At the DFT-LDA level, IrO2 (P42/mnm) (+1.12% shear strain between [100] and [001]) shows an electronic density of states near the Fermi level (within about 0.2 eV) of 0.481 states/eV per atom. According to HSE12s, delta-Pd2Al3 has a volume of 15.8 A^3/atom. According to BEEF-vdW, antiperovskite Mn3CuN (remark: not the ground state) has an electronic density of states near the Fermi level (within about 0.2 eV) of 0.698 states/eV per atom, a spin polarisation in the vicinity of the Fermi level of 11.02 % and a maximum spin magnetic moment on a single atom of 3.146 Bohr magnetons. In experiments on Mn3CuN (tetragonal, P4/mmm), the ordered moment is 2.85 μB (for Mn, Mn I and II sites, approximate). According to MACE-MPA-0 (machine-learned potential), BaZnO2 (Cmcm) has a volume of 16.2 A^3/atom. Measurements on BaZnO2 (P3121) find a volume of 17.00 Å³/atom (diffraction).